Tl (P63/mmc) by rev-vdW-DF2 → lattice constant a 3.529 Å, lattice constant c 5.575 Å; vs experiment: a = 3.45, c = 5.514 Å (hcp, form stable below 230 C)
CdNa<sub>2</sub>Ge<sub>2</sub>S<sub>6</sub> (No. 9) by r²SCAN0 → volume 24.2 Å³/atom; vs experiment: volume = 23.93 Å³/atom (293 K, diffraction)
cubic Laves phase LuAl2 (Fd-3m) by r2SCAN → lattice constant a 7.703 Å; vs experiment: a = 7.744 Å (powder XRD)
Nb<sub>2</sub>Tl<sub>4</sub>S<sub>11</sub> (No. 2) by PBE0 → lattice constant a 8.197 Å, lattice constant b 9.194 Å, lattice constant c 13.342 Å, cell angle α 72.11 degrees, cell angle β 88.76 degrees, cell angle γ 84.45 degrees
Nb<sub>3</sub>Se<sub>5</sub>Cl<sub>7</sub> (No. 11) by PBEsol → formation energy -1.06 eV/atom
rock-salt NaF (Fm-3m) by revPBE+D3 → elastic constant C33 104 GPa, elastic constant C44 25.3 GPa, elastic constant C66 25.3 GPa; vs experiment: C44 = 28.22 GPa (cubic, single crystal, 300 K)
hexagonal TaB<sub>2</sub> by PBE → formation energy -0.65 eV/atom; vs experiment: formation enthalpy = -209.2 kJ/mol (hexagonal, 298 K)
V<sub>2</sub>CaO<sub>6</sub> (No. 12), geometry: r2SCAN by DD-r²SCANH → theoretical least direct gap 5.74 eV
inverse spinel Ga<sub>2</sub>CoO<sub>4</sub> (No. 74) by BLYP → lattice constant a 5.871 Å, lattice constant b 6.067 Å, lattice constant c 8.572 Å
hexagonal CdS by SCAN → theoretical least direct gap 1.57 eV; vs experiment: band gap = 2.4 eV (greenockite)
half-Heusler TiNiSn (F-43m) by HSE06 → Debye temperature 417 K; vs experiment: Debye temperature = 417 K (calorimetric, low-temperature specific heat)
zhangpeishanite (BaClF) by B3LYP → Debye temperature 236 K